Simulation summary

When the O impurity in Al44Ga4N48 is calculated with HSE (32% exact exchange), the energy relative to the unstrained binaries is 3 meV per cation.
We ran DFT-HSE06 on LuOI (lutetium oxyiodide) (space group P4/nmm, tetragonal) and found that its theoretical electronic band gap is 4.20 eV.
We ran DFT-PBEsol on C-face 3C-SiC(111) terminated with 2/3 H and 1/3 Cl under −0.5% strain (remark: counted from the hydrogen-terminated face) and found that its additional surface stress is 0.0590 N/m.
We ran DFT-r2SCAN on HfGeTe (space group P4/nmm, tetragonal) (face: (0 0 1)) and found that its percentage of total facet area from the dominant form in the equilibrium morphology is 87 %, its elongation of the crystal's equilibrium form is 1 and its relative area of the {001} form in the equilibrium morphology is 87 %.
We ran band alignment in G0W0 (on r2SCAN's bands) on the (0001) face of AlGaS3 (space group P-3m1, trigonal) and found that its G0W0 ionization potential is 8.60 eV and its E_vac − E_CBM (G_0W_0) is 5.24 eV.
When Cu6RbSb2 (space group R-3m, rhombohedral) is calculated with DFT-r2SCAN, the atomic volume is 21.4 Å^3/atom.
When matlockite-type bismuth oxychloride is calculated with DFT-r2SCAN, the E_f is -1.41 eV atom⁻¹. When BiOCl (P4/nmm) is measured, the formation enthalpy is -366.9 kJ/mol (298.15 K).
We ran DFT-r2SCAN on LaLu7Ir8 (space group P4/mmm) (rich: Ir) and found that its surface energy γ for the most stable termination of the lowest-energy facet in the Ir-rich limit is 1.04 J m⁻² and its work function of the most stable termination of the lowest-energy facet under the most Ir-rich conditions is 1.90 eV.
When VW (space group P4/nmm) is calculated with DFT-PBE, the E_f is -0.06 eV atom⁻¹.
We ran r2SCAN+rVV10 on PdRuLa2Ge2 (space group Pmmn, orthorhombic) (nonmagnetic calculation) and found that its density ρ is 7.87 g cm⁻³, its cohesive energy (E_coh) is 5.51 eV atom⁻¹ and its density of states at the Fermi level is 0.412 per eV per atom.
When the (131) face of NiNdSi2 (space group Cmcm, orthorhombic) is calculated with RPBE, the H adsorption energy (RPBE) is -0.14 eV, the N adsorption energy (RPBE) is -0.57 eV and the RPBE adsorption energy of H relative to that of N is 0.43 eV.
We ran DFT-r2SCAN on the (100) face of Pa3LaAs4 (space group Pm-3m, cubic) and found that its surface formation energy is 0.88 J m⁻².
When GaN: GaN with 1 Mg, 2 O and 1 H added, and 1 N removed, in charge state −2, structure 0f44c1 is calculated with PBEsol, the total energy change from the initial state is -1.88 eV.
When Ga4Pt4K (space group I4/m, tetragonal) is calculated with r2SCAN+rVV10, the density ρ is 10.36 g cm⁻³, the cohesive energy (E_coh) is 4.70 eV atom⁻¹ and the density of states at the Fermi level is 0.416 per eV per atom.
When Cu3Au-type CdPt3 is calculated with DFT-PBE, the atomic volume is 16.4 Å^3/atom.
When Sr3H2(BH4)2F2 (space group C2/m) (site: Sr1) is calculated with PBEsol ΔSCF, scaled to measurement, the Ce³⁺ 4f→5d_1 excitation energy is 1.81 eV and the photon energy of Ce(III) 5d-4f luminescence is 1.39 eV.
When Si: the Si(001) surface with 1 C, 2 F and 1 H added, and 1 Si removed, structure bbf8d9 is calculated with PBEsol, the total energy change from the initial state is 0.06 eV.
When Au (gold) is calculated with DFT-r2SCAN, the E_f is 0.00 eV atom⁻¹.
We ran HSE (33% exact exchange) with PBEsol spin-orbit shift on As-doped CdTe (10^16.75 cm⁻³) grown at 1000 °C with an anion share of 0.2 and found that its acceptor binding energy is 0.0821 eV.
We ran DFT-HSE06 on Pr4O4S3 (space group Amm2) (remark: 4f levels left out) and found that its theoretical direct band gap is 3.32 eV.
We ran r2SCAN+rVV10 on the (11-2) face of TiLi2Cl6 (space group C2/m, monoclinic) and found that its surface formation energy is 0.19 J m⁻².
When the (20-1) surface of CsN3 (space group C2/m) is calculated with r2SCAN+rVV10 (remark: may be polar), the surface formation energy is 0.74 J m⁻².
We ran DFT-r2SCAN on Sr2Sb (space group I4/mmm, tetragonal) and found that its density ρ is 4.35 g cm⁻³, its formation energy with respect to competing phases is 31 meV atom⁻¹, its cohesive energy (E_coh) is 3.09 eV atom⁻¹ and its density of states at the Fermi level is 0.28 per eV per atom.
When interstitial hydrogen in BiPd2Dy5 (space group I4/mcm, tetragonal) is calculated with DFT-r2SCAN (remark: 4f moments left out), the binding energy Eb of one inserted H atom is 1.09 eV, the ΔV_rel(H_i) is 0.8 Å3 and the total magnetic moment of the cell with one extra H atom relative to the pristine cell is 0.00 μ_B.
When PbRh3Ge2 (space group P6/mmm, hexagonal) is calculated with DFT-r2SCAN, the theoretical electronic band gap is 0.00 eV.
We ran DFT-r2SCAN on YNbSi (space group I4/mmm) and found that its magnetization M is 0.00 Bohr magnetons per atom.
When Ru2BeSi (space group Fm-3m) is calculated with DFT-r2SCAN, the magnetization M is 0.00 Bohr magnetons per atom.
When the (331) face of BiAuLu (space group F-43m, cubic) is calculated with r2SCAN+rVV10, the surface formation energy is 0.68 J m⁻².
When the (010) face of In5Pt2 (space group Cmcm, orthorhombic) is calculated with DFT-PBE, the surface formation energy is 0.40 J m⁻².
When TaSI2 (space group C2/m) is calculated with HSE06+D3, the atomic volume is 29.8 Å^3/atom.
We ran DFT-r2SCAN on AlH3 (space group R-3c) and found that its E_f is -0.07 eV atom⁻¹. Experiment gives it a formation enthalpy of -11.4 kJ/mol, or -0.0295 eV per atom (by calorimetry).
We ran Tsu-Esaki tunnelling with the PBEsol/HSE06 barrier and PBEsol band mass on TaC on a 2.1 nm/0.5 nm HfO2/SiO2 gate dielectric (3 O-plane N, 3 contact-plane Ru) and found that its log₁₀ of the gate dielectric leakage is -3.95 A/cm².